compound	space group	system	method	remark	result	experiment
TiRuSi	Pnma	-	WC	-	D(E) averaged from about 0.4 eV below to about 0.4 eV above E_F 0.578 states/eV per atom	-
CaRhO6Br	P312	+1.2% biaxial strain in the (0001) plane	hybrid DFT (HSE06)	-	computed minimum direct band gap 2.761 eV; strain energy E_s 3.517 meV atom⁻¹; average in-plane stress (tensile positive) 4.159 GPa	-
C₆H₁₄N₄O₆	P2₁/c, #14	+4.5% equibiaxial strain in (100), other strain components zero	r2SCAN+D3(BJ)	-	strain energy E_s 4.365 meV atom⁻¹; average in-plane stress (tensile positive) 1.485 GPa	-
HfCs₂F₄I₂	I4/mmm, #139	-	DFT (r2SCAN)	doubtful	direction-averaged hole mass m_h (harmonic mean) 3.871 m0	-
CoFeTaTi	F-43m, #216	-3% equibiaxial strain in (001), other strain components zero	DFT (LDA)	-	net magnetization 0.10 μB per atom	-
B3AlP4	Amm2	-	DFT (PBEsol)	-	Hill shear modulus 98.41 GPa; Hill Young's modulus E_H 236.7 GPa; Poisson's ratio (Hill) 0.203; estimated Vickers hardness (empirical correlation) 14.86 GPa; speed of sound (longitudinal, polycrystalline) 9.758 km/s	-
TlHf₂C MAX phase	-	under uniaxial strain of -3% in the [0001] direction	hybrid DFT (HSE06)	-	D(E) averaged from about 0.2 eV below to about 0.2 eV above E_F 0.174 states/eV per atom	-
BiTiBaNaO₆	F-43m, #216	+0.5% (001) biaxial strain	SCAN+rVV10	doubtful	direction-averaged hole mass m_h (harmonic mean) 1.328 m0	-
ZnBa₃O₄	Amm2, #38	-	DFT (r2SCAN)	-	median of the energy distribution of optical transitions 7.555 eV	-
VNb₂TaO₁₀	Cm, #8	P = 4 GPa	DFT (r2SCAN)	-	cell volume per atom 12.7 Å^3/atom	-
Na2SnSeTe	P21/m	-	PET-OMat-S (machine-learned potential)	-	cell volume per atom 33.8 Å^3/atom	-
Al₆NiTi	C2/m, #12	P = 2.5 GPa	MACE-MPA-0 (machine-learned potential)	doubtful: it relaxed to a cell whose proportions differ from the given one's by over 8%	cell volume per atom 14.6 Å^3/atom	-
Ga₃Co₂Mn	P4/mmm, #123	-	SevenNet-0 (machine-learned potential)	doubtful: it relaxed to a cell whose proportions differ from the given one's by over 8%	formation energy per atom -0.23 eV/atom	-
InHfS₂	R-3m, #166	-	PET-OMat-S (machine-learned potential)	-	Hill shear modulus 13.52 GPa; Hill Young's modulus E_H 36.36 GPa; C11 90.53 GPa; C12 29.12 GPa; C13 12.74 GPa; C33 68.59 GPa	-
Fe₂Ba₂OSe₂F₂	I4/mmm, #139	-	DFT (PBEsol)	-	cell volume per atom 18.3 Å^3/atom	volume 19.08 Å³/atom (293 K, diffraction)
IrTi₅	P4/mmm, #123	-	vdW-DF3-opt2	-	D(E) averaged from about 0.2 eV below to about 0.2 eV above E_F 1.267 states/eV per atom	-
Hf₂CaBa₃O₈	P-3m1, #164	-	r2SCAN0	-	computed E_gap 6.31 eV	-
Ga₃InPSb₃	P3m1, #156	-	DFT (PBEsol)	-	cell volume per atom 27.8 Å^3/atom	-
TbPt4Au	F-43m	-	DFT (PBEsol)	-	D(E) averaged from about 0.2 eV below to about 0.2 eV above E_F 2.569 states/eV per atom; spin polarisation of the electronic states near the Fermi level -80.51 %; maximum spin magnetic moment on a single atom 5.867 μB	-
PuRb₂O₂Cl₄	C2/m, #12	-	DFT (PBEsol)	-	maximum spin magnetic moment on a single atom 1.631 μB	-
Ti₂Si₂CrC₅	P3m1, #156	-	PET-OMat-S (machine-learned potential)	-	Hill shear modulus 69.76 GPa; Hill Young's modulus E_H 184.2 GPa; C11 306.8 GPa; C12 112.1 GPa; C13 105.6 GPa; C33 278.7 GPa	-
GaIr₃La₂Si₄	P-4m2, #115	-	DFT (r2SCAN)	-	formation energy per atom -0.94 eV/atom	-
Ni₂CoGe₄	C2/m, #12	-	DFT (r2SCAN)	-	cell volume per atom 14.0 Å^3/atom	-
CdTa	Cmme, #67	-	hybrid DFT (HSE06)	-	D(E) averaged from about 0.2 eV below to about 0.2 eV above E_F 0.330 states/eV per atom; average band velocity magnitude at E_F 7.045 10⁵ m/s	-
LuTlTe₂	P6₃/mmc, #194	-	DFT (PBEsol)	-	compression modulus 37 GPa	-
Sn₂Rh₃CoSc₂	Fmmm, #69	under uniaxial strain of -1.5% in the [100] direction	DFT (PBEsol)	-	D(E) averaged from about 0.2 eV below to about 0.2 eV above E_F 0.699 states/eV per atom; strain energy E_s 1.131 meV atom⁻¹; applied uniaxial stress (σ > 0 for tension) -1.208 GPa	-
Al₄CdP₄Se	R3m, #160	-	hybrid DFT (HSE06)	-	cell volume per atom 21.8 Å^3/atom	-
indium(I) selenide (In₂Se)	Fmm2, #42	P = 1.5 GPa	DFT (PBEsol)	-	cell volume per atom 25.0 Å^3/atom	-
CaGeS2O8	R-3m	-	DFT (LDA)	-	direction-averaged hole mass m_h (harmonic mean) 1.696 m0	-
YMg₂AsO₆	R3, #146	ordered, space group R3, 54% unlike pairs	hybrid DFT (HSE06)	-	computed E_gap 5.67 eV	-
CdPt₄U	F-43m, #216	-	DFT (PBEsol)	not the ground state; without LO-TO splitting	maximum zone-center phonon frequency (no LO-TO splitting) 261 cm⁻¹	-
Ba2SiGeTe6	P-1	P-1 order with 0% unlike pairs	SevenNet-l3i5 (machine-learned potential)	-	cell volume per atom 38.7 Å^3/atom	-